DFT results

Calculations on Cu3Al2Te4I in I-4m2 with r²SCANh yield a calculated VBM–CBM gap of 1.73 eV.
With derived from a Pourbaix diagram (r²SCAN, with tabulated energies of ions and oxides), we obtain for Mo3Se4 in No. 176 a maximum Pourbaix decomposition energy per Mo atom at pH 0 from −0.2 to 0.2 V of 0.92 eV.
With PBE, we obtain for Tm2O2S in No. 164 a density ρ of 8.44 g/cc and a signed distance to the hull of all other phases (positive above) of -89 meV per atom. In the lab, Tm2O2S (P-3m1) shows a density of 8.59 g/cm³ (X-ray).
Calculations on KCuSe in P63/mmc with r²SCANh yield a calculated smallest direct band-gap energy E_g,dir of 1.26 eV, a density ρ of 4.18 g/cc and a signed distance to the hull of all other phases (positive above) of -12 meV per atom.
Calculations on LaCu2Ge2 in No. 139 with r2SCAN yield a ΔE_f of -0.60 eV atom⁻¹.
With r2SCAN, we obtain for KBaYF6 in No. 216 an occupied Ba p-band center of -7.90 eV.
Calculations on RbCrCl3 in No. 140 (share: 10) with HSE06 with 10% exact exchange yield a HSE06 bandgap (10% HF exchange) of 0.09 eV.
With r2SCAN, we obtain for CuAlO2 in No. 119 a density ρ of 4.08 g/cc, a signed distance to the hull of all other phases (positive above) of 156 meV per atom and a cohesion energy of 5.42 eV atom⁻¹. In the lab, CuAlO2 (delafossite, R-3m) shows a density of 5.06 g/cm³.
Calculations on La3V4O12 in No. 47 with PBE yield a total magnetic moment per atom of 0.00 μ_B/atom.
Calculations on BeP2O5F2 in No. 57 with r²SCAN+rVV10 yield a volume per atom of 14.5 Å³/atom.
With r²SCAN+rVV10, we obtain for SrAl2Te4 in No. 97 a total magnetic moment per atom of 0.00 μ_B/atom.
Calculations on KNa(N3)2 in P2/m with PBE0 yield a ΔE_f of -0.01 eV atom⁻¹.
Calculations on Li3Ni2In3O8 in No. 22 with r2SCAN yield a max. atomic moment of 1.62 μ_B, a μ_0M_s of 0.00 T and a ferromagnetic stabilization energy relative to the lowest competing magnetic order of -57 meV per magnetic atom.
Calculations on Ti3B2O in Cmmm with PBE yield a calculated VBM–CBM gap of 0.00 eV.
With r2SCAN, we obtain for K2BiNbO6 in No. 46 a ΔE_f of -2.00 eV atom⁻¹.
Calculations on MgBe2O3 in No. 36 with HSE06 yield a calculated smallest direct band-gap energy E_g,dir of 7.24 eV, a density ρ of 3.08 g/cc and a signed distance to the hull of all other phases (positive above) of 49 meV per atom.